Simulation summary

We ran r2SCAN+D3 on EuMnO3 (Pnma) and found that its magnetic moment is 0.57 μB/atom.
When CoB (No. 62) is calculated with MS2 (remark: in its own antiferromagnetic order), the magnetic moment is 0.00 μB/atom.
We ran HSEsol on Heusler Rh2MnGe and found that its magnetic moment is 1.26 μB/atom. In the lab, it shows a saturation moment per atom of 1.16 μB (L2_1 Heusler).
When LiGdF4 (No. 88) is calculated with rev-vdW-DF2, the magnetic moment is 1.17 μB/atom.
We ran optB88-vdW on A15 V3Sn and found that its magnetic moment is 0.00 μB/atom.
When KEuPSe4 (No. 11) is calculated with DFT (LDA) (remark: in its own antiferromagnetic order), the magnetic moment is 0.00 μB/atom.
We ran RPBE on FeB-type MnB and found that its magnetic moment is 0.96 μB/atom. In experiments on MnB (Pnma), the saturation moment per atom is 0.915 μB (FeB type).
When Heusler Co2FeGe (No. 225) is calculated with r2SCAN+D3, the magnetic moment is 1.50 μB/atom. In experiments on it, the saturation moment per atom is 1.525 μB (polycrystal, magnetometry).
When Cr3Ir (No. 223) is calculated with optB86b-vdW (remark: in its own antiferromagnetic order), the magnetic moment is 0.00 μB/atom.
We ran DFT-PBE on C14 YOs2 (No. 194) and found that its magnetic moment is 0.00 μB/atom.
When C15b ZrNi5 is calculated with r2SCAN+rVV10, the magnetic moment is 0.26 μB/atom.
We ran BEEF-vdW on UAs2 (No. 129) (remark: in its own antiferromagnetic order) and found that its magnetic moment is 0.00 μB/atom.
When LaV2Al20 (No. 227) is calculated with r2SCAN+D4, the magnetic moment is 0.00 μB/atom.
We ran vdW-DF2 on HgCr2Se4 (No. 227) and found that its magnetic moment is 0.86 μB/atom. Measurements on HgCr2Se4 (Fd-3m) find a saturation moment per atom of 0.806 μB (spinel).
When L12 Mn3Ir (Pm-3m) is calculated with optB88-vdW, the magnetic moment is 0.35 μB/atom.
We ran vdW-DF-cx on FeBr2 (No. 164) (remark: in its own antiferromagnetic order) and found that its magnetic moment is 0.00 μB/atom. As measured, FeBr2 (P-3m1) has a saturation moment per atom of 1.416 μB (in a saturating field, 4.2 K, magnetization above the metamagnetic transition at 3.15 T).